Simulation summary

With HSE06 hybrid DFT, we obtain for the titanium tin oxide Ti₃Sn₇O₂₀ in Cmmm a theoretical E_gap of 3.75 eV.

With HSE06 hybrid DFT, we obtain for BaMg3Si4O12 in C2 a theoretical E_gap of 6.33 eV.

With HSE06 hybrid DFT, we obtain for the rubidium gallium fluoride Rb₃GaF₆ in Fm3̄m a theoretical E_gap of 8.17 eV.

With r2SCAN meta-GGA, we obtain for intermetallic Y₆Co₂Ga in Immm a theoretical E_gap of 0.00 eV.

Calculations on fluoro-tremolite Mg₅Ca₂Si₈O₂₂F₂ with HSE06 hybrid DFT yield a theoretical E_gap of 7.06 eV.

With HSE06 hybrid DFT, we obtain for AlSr₃O₄F in I4/mcm a theoretical E_gap of 5.92 eV.

Calculations on Tl₂CN₂ in P1̄ with HSE06+D3 yield a theoretical E_gap of 2.13 eV.

With HSE06 hybrid DFT, we obtain for NaGaS₂O₈ in C2/m a theoretical E_gap of 6.66 eV.

Calculations on Cu2CdSnSe3S in Cm with HSE06 hybrid DFT yield a theoretical E_gap of 0.74 eV.

Calculations on osarsite (OsAsS) in P21/c with HSE06 hybrid DFT yield a theoretical E_gap of 1.91 eV. As measured, it has an optical gap of 1.3 eV (298 K, approximate value, diffuse reflectance).

Calculations on ZnSiSb2 in I-42d with HSE06+D3 yield a theoretical E_gap of 1.19 eV.

Calculations on SbP3O9 in Cc with HSE06 hybrid DFT yield a theoretical E_gap of 6.04 eV.

With r2SCAN meta-GGA, we obtain for the strontium bromide SrBr₂ in Pnma a theoretical E_gap of 5.15 eV.

With r2SCAN+rVV10, we obtain for the mercury cadmium telluride HgCd₄Te₅ in R3m a theoretical E_gap of 0.62 eV. Experiment gives HgCd4Te5 (alloy, F-43m) a band gap of 1.05 eV (300 K, optical transmission).

With HSE06 hybrid DFT, we obtain for CaAl2Si2-type Cd₂BaAs₂ a theoretical E_gap of 0.99 eV. When Cd2BaAs2 (P-3m1) is measured, the band gap is 0.73 eV (powder, photoluminescence).

Calculations on the lithium praseodymium sulfide LiPrS₂ in R3̄m with DD-RSH-CAM (remark: 4f levels left out) yield a theoretical E_gap of 3.08 eV.